| Crystal | Space group | Method | Result | observed |
|---|---|---|---|---|
| Rb2Mn3Cl12 | P-4, No. 81 | PBE | site magnetic moment (max.) 3.36 Bohr magnetons; saturation magnetisation μ_0M_s 0.27 T; modulus of the electron spin polarization P(EF) 6 %; ferromagnetic stabilization energy relative to the lowest competing magnetic order 5 meV per magnetic atom | - |
| Ni2Zr3S6 | R3, No. 146 | r²SCAN | atomic volume 18.4 Å³ per atom | - |
| L21 ScCu2Al | - | PBE | atomic volume 15.0 Å³ per atom | - |
| Na3NiFe5F18 | P321, No. 150 | r2SCAN+U | formation enthalpy -2.67 eV per atom | - |
| HfSeS | Pnma, No. 62 | PBE | atomic volume 24.5 Å³ per atom | - |
| Tl2GeTeO6 | R3, No. 146 | HSE06 | calculated E_gap 3.19 eV | - |
| TaNi3Ga2 | P-3m1, No. 164 | r²SCAN | density ρ 10.79 g/cc; energy above the convex hull of competing phases 65 meV atom⁻¹; cohesive energy (E_coh) 4.92 eV per atom; DOS(EF) 0.46 per eV per atom | - |
| NbMoB3 | Cmcm, No. 63 | PBE | magnetic moment 0.00 μB/atom | - |
| Li3CoH6 | P2_1/c, No. 14 | PBE | atomic volume 7.2 Å³ per atom | - |
| cubic SrHfO3 | Pm-3m, No. 221 | HSE06 | calculated minimum direct energy gap 5.65 eV; calculated band gap in the presence of spin-orbit coupling 5.28 eV; density ρ 7.46 g/cc; energy above the convex hull of competing phases 40 meV atom⁻¹ | band gap 6.1 eV (cubic perovskite); SrHfO3 (Pnma): band gap 6.1 eV (film, spectroscopic ellipsometry); SrHfO3 (perovskite): density 7.74 g/cm³ (from unit-cell volume) |
| LiNi2MnO6 | C2, No. 5 | r2SCAN+U | magnetic moment 0.00 μB/atom | - |
| Sr2CaIr3 | P6_3/mmc, No. 194 | r²SCAN | density ρ 10.14 g/cc; energy above the convex hull of competing phases 204 meV atom⁻¹; cohesive energy (E_coh) 4.71 eV per atom; DOS(EF) 0.57 per eV per atom | - |